Bi2Mo3O12 in P21/c
functional: HSE06
ion-clamped dielectric constant: 4.40
wavenumber of the lowest optical phonon at the Γ point: 30 cm^-1
highest zone-centre phonon wavenumber with the longitudinal-optical (LO) correction: 1029 cm^-1

Bi2Ti4O11 in C2/m
functional: HSE06
ion-clamped dielectric constant: 5.55
wavenumber of the lowest optical phonon at the Γ point: -63 cm^-1
highest zone-centre phonon wavenumber with the longitudinal-optical (LO) correction: 991 cm^-1

Nd2O2Se in P-3m1, trigonal
functional: r2SCAN
ion-clamped dielectric constant: 5.20
wavenumber of the lowest optical phonon at the Γ point: 106 cm^-1
highest zone-centre phonon wavenumber with the longitudinal-optical (LO) correction: 535 cm^-1

α-BiB3O6 in C2, monoclinic
functional: r2SCAN
ion-clamped dielectric constant: 3.31
wavenumber of the lowest optical phonon at the Γ point: 134 cm^-1
highest zone-centre phonon wavenumber with the longitudinal-optical (LO) correction: 1526 cm^-1
measured: electronic permittivity = 2.9 (monoclinic, single crystal, along b, 300 K, polarized IR reflectivity)

LaAuO2 in R-3m, rhombohedral
functional: HSE06
ion-clamped dielectric constant: 4.38
wavenumber of the lowest optical phonon at the Γ point: 85 cm^-1
highest zone-centre phonon wavenumber with the longitudinal-optical (LO) correction: 653 cm^-1

Ba3Hf2O7 in I4/mmm, tetragonal
functional: PBE0
ion-clamped dielectric constant: 3.92
wavenumber of the lowest optical phonon at the Γ point: 64 cm^-1
highest zone-centre phonon wavenumber with the longitudinal-optical (LO) correction: 692 cm^-1

KHg2Cl5 in P21/m
functional: r2SCAN
ion-clamped dielectric constant: 3.40

Zn2SiO4 in Pbca, orthorhombic
functional: r2SCANh
ion-clamped dielectric constant: 3.07
wavenumber of the lowest optical phonon at the Γ point: 59 cm^-1
highest zone-centre phonon wavenumber with the longitudinal-optical (LO) correction: 1021 cm^-1

AgCdAlTe3 in Cc, monoclinic
functional: r2SCANh
ion-clamped dielectric constant: 7.19
wavenumber of the lowest optical phonon at the Γ point: 28 cm^-1
highest zone-centre phonon wavenumber with the longitudinal-optical (LO) correction: 344 cm^-1

cristobalite-like BPO4
functional: r2SCAN0
ion-clamped dielectric constant: 2.42
wavenumber of the lowest optical phonon at the Γ point: 241 cm^-1
highest zone-centre phonon wavenumber with the longitudinal-optical (LO) correction: 1323 cm^-1
measured: electronic permittivity = 2.7 (tetragonal I-4, single crystal, in the basal plane, 300 K, FTIR reflectivity)

Na2CoGeO4 in Pmn21, orthorhombic
functional: HSE06, on the structure from r2SCAN+U
ion-clamped dielectric constant: 2.81

Ba3La4O9 in R3
functional: r2SCAN0
ion-clamped dielectric constant: 3.58
wavenumber of the lowest optical phonon at the Γ point: 45 cm^-1
highest zone-centre phonon wavenumber with the longitudinal-optical (LO) correction: 615 cm^-1